First-principles data

We ran PET-MAD-S 1.6 (machine-learned potential) on KLiSe in P4/nmm (+1.5% biaxial strain in the (110) plane) and found that its average κL at 300 K is 3.225 W m⁻¹ K⁻¹, its lattice thermal conductivity perpendicular to the c axis at 300 K is 3.905 W m⁻¹ K⁻¹, its c-axis lattice thermal conductivity at 300 K is 1.864 W m⁻¹ K⁻¹ and its orientation-averaged phonon thermal conductivity at 300 K for isotopically pure material is 3.343 W m⁻¹ K⁻¹.
When 3C-GaP (biaxial ε∥ = -1.5%, (001) plane) is calculated with PET-OMAD-S (machine-learned potential), the average κL at 300 K is 104.0 W m⁻¹ K⁻¹, the lattice thermal conductivity perpendicular to the c axis at 300 K is 101.1 W m⁻¹ K⁻¹, the c-axis lattice thermal conductivity at 300 K is 109.7 W m⁻¹ K⁻¹ and the orientation-averaged phonon thermal conductivity at 300 K for isotopically pure material is 116.7 W m⁻¹ K⁻¹. Experiment gives GaP (F-43m) a thermal conductivity of 110 W/(m K) (298 K, undoped). Experiment gives unstrained GaP (F-43m) a thermal conductivity of 77 W/(m K) (300 K, handbook value). Experiment gives unstrained GaP (cubic, F-43m) a thermal conductivity of 77 W/(m K) (300 K).
We ran PET-OMat-S+D3(BJ) (machine-learned potential) on wurtzite MgSe in P63mc and found that its average κL at 300 K is 16.34 W m⁻¹ K⁻¹, its lattice thermal conductivity perpendicular to the c axis at 300 K is 15.30 W m⁻¹ K⁻¹, its c-axis lattice thermal conductivity at 300 K is 18.42 W m⁻¹ K⁻¹ and its orientation-averaged phonon thermal conductivity at 300 K for isotopically pure material is 17.43 W m⁻¹ K⁻¹.
When trigonal Mg2CaSb2 in P-3m1 is calculated with PET-OMat-S (machine-learned potential), the average κL at 300 K is 4.293 W m⁻¹ K⁻¹, the lattice thermal conductivity perpendicular to the c axis at 300 K is 4.352 W m⁻¹ K⁻¹, the c-axis lattice thermal conductivity at 300 K is 4.176 W m⁻¹ K⁻¹ and the orientation-averaged phonon thermal conductivity at 300 K for isotopically pure material is 4.333 W m⁻¹ K⁻¹. Experiment gives it a thermal conductivity of 4.55 W/(m K) (polycrystal, 295 K, laser flash).
When O3-ScNaO2 (under 8 GPa pressure) is calculated with PET-OMat-S (machine-learned potential) (remark: doubtful), the average κL at 300 K is 16.68 W m⁻¹ K⁻¹, the lattice thermal conductivity perpendicular to the c axis at 300 K is 20.66 W m⁻¹ K⁻¹, the c-axis lattice thermal conductivity at 300 K is 8.714 W m⁻¹ K⁻¹ and the orientation-averaged phonon thermal conductivity at 300 K for isotopically pure material is 16.68 W m⁻¹ K⁻¹.
We ran PET-MAD-S 1.6 (machine-learned potential) on cubic BaCl2 in Fm-3m (at 4 GPa) and found that its average κL at 300 K is 6.931 W m⁻¹ K⁻¹ and its orientation-averaged phonon thermal conductivity at 300 K for isotopically pure material is 7.056 W m⁻¹ K⁻¹.
We ran PET-OMAD-S+D3(BJ) (machine-learned potential) on half-Heusler ScNiSb in F-43m and found that its average κL at 300 K is 15.60 W m⁻¹ K⁻¹ and its orientation-averaged phonon thermal conductivity at 300 K for isotopically pure material is 16.05 W m⁻¹ K⁻¹. In experiments on it, the thermal conductivity is 8.1 W/(m K) (295 K, measured total).
When ZrSiO4 in I41/amd is calculated with DFT (PBEsol), the average κL at 300 K is 20.33 W m⁻¹ K⁻¹, the lattice thermal conductivity perpendicular to the c axis at 300 K is 19.21 W m⁻¹ K⁻¹, the c-axis lattice thermal conductivity at 300 K is 22.57 W m⁻¹ K⁻¹ and the orientation-averaged phonon thermal conductivity at 300 K for isotopically pure material is 20.69 W m⁻¹ K⁻¹. Measurements on it find a thermal conductivity of 0.05 W/(cm K), or 5 W/(m K) (zircon, ceramic), a thermal conductivity of 0.0401 W/(cm K) (zircon, single crystal, in the basal plane, 318.7 K, natural crystal with some impurity) and a thermal conductivity of 4.8 W/(m K) (zircon, along c, 298 K).
We ran PET-OMat-S (machine-learned potential) on 6H-SiC in P63mc (started as P63mc (form 2)) (remark: doubtful: the k-mesh, or the interpolation on it, may be too coarse) and found that its average κL at 300 K is 325.1 W m⁻¹ K⁻¹, its c-axis lattice thermal conductivity at 300 K is 255.4 W m⁻¹ K⁻¹ and its orientation-averaged phonon thermal conductivity at 300 K for isotopically pure material is 365.2 W m⁻¹ K⁻¹. Measurements on SiC (P63mc) find a thermal conductivity of 4.9 W/(cm K) (6H, 298 K) and a thermal conductivity of 273 W/(m K) (6H, single crystal, along c, 300 K, semi-insulating).
When tetragonal TiPbO3 in P4mm (under 10 GPa pressure) is calculated with DFT (PBEsol) (remark: doubtful), the average κL at 300 K is 4.745 W m⁻¹ K⁻¹, the lattice thermal conductivity perpendicular to the c axis at 300 K is 5.335 W m⁻¹ K⁻¹, the c-axis lattice thermal conductivity at 300 K is 3.565 W m⁻¹ K⁻¹ and the orientation-averaged phonon thermal conductivity at 300 K for isotopically pure material is 4.761 W m⁻¹ K⁻¹. Experimentally, TiPbO3 (P4mm) at ambient pressure has a thermal conductivity of 2 W/(m K) (single crystal) and a thermal conductivity of 5.03 W/(m K) (300 K).
When KLiTe in P4/nmm is calculated with PET-OMat-S (machine-learned potential), the average κL at 300 K is 1.868 W m⁻¹ K⁻¹, the lattice thermal conductivity perpendicular to the c axis at 300 K is 2.222 W m⁻¹ K⁻¹, the c-axis lattice thermal conductivity at 300 K is 1.160 W m⁻¹ K⁻¹ and the orientation-averaged phonon thermal conductivity at 300 K for isotopically pure material is 1.922 W m⁻¹ K⁻¹.
When tetragonal MgF2 (uniaxially strained by -1% along [001]) is calculated with PET-MAD-S 1.6 (machine-learned potential), the average κL at 300 K is 23.33 W m⁻¹ K⁻¹, the lattice thermal conductivity perpendicular to the c axis at 300 K is 19.06 W m⁻¹ K⁻¹, the c-axis lattice thermal conductivity at 300 K is 31.86 W m⁻¹ K⁻¹ and the orientation-averaged phonon thermal conductivity at 300 K for isotopically pure material is 23.70 W m⁻¹ K⁻¹. As measured, unstrained MgF2 (P42/mnm) has a thermal conductivity of 15 W/(m K) (293 K), a thermal conductivity of 21 W/(m K) (single crystal, in the basal plane) and a thermal conductivity of 30 W/(m K) (single crystal, along c).